| compound | symmetry | system | functional | result | lab value |
|---|---|---|---|---|---|
| ordered W0.5Mo0.5S2 | Cm, #8 | - | r²SCAN+D3(BJ) | calculated direct band gap 1.775 eV | W0.5Mo0.5S2 (alloy, P63/mmc): smallest direct gap 1.85 eV (photoluminescence) |
| distrontium copper trioxide | Immm, #71 | Br atom occupying an O lattice site (next to 1 Cu), 1 in every 15 substituted | GGA-PBEsol | mean density of states in a window of roughly ±0.4 eV centred on EF 0.173 states/eV per atom | - |
| SrRhGa6 | P4/mmm, #123 | - | HSE | mean density of states in a window of roughly ±0.4 eV centred on EF 0.275 states/eV per atom | - |
| Ba3In2As4 | C2/m, #12 | (110) facet, 12.5 Å thick layer | HSE | calculated bandgap energy 1.22 eV | - |
| MgScZnIn | F-43m, #216 | (110) facet, 21.6 Å thick layer | HISS | work function Φ 4.22 eV | - |
| WAl5 | P6_322, #182 | - | HSE | mean density of states in a window of roughly ±0.4 eV centred on EF 0.149 states/eV per atom | - |
| WIrRh | - | (010) slab, slab thickness of about 9 Å, indexed in the ordered cell, Ir atoms nearest the surface replaced with Ru | HSE | work function Φ 4.97 eV | - |
| FePt2 | I4/mmm, #139 | - | HSE12s | mean density of states in a window of roughly ±0.2 eV centred on EF 0.427 states/eV per atom; spin polarization near the Fermi level -40.70 %; largest atomic spin magnetic moment 3.719 μB | - |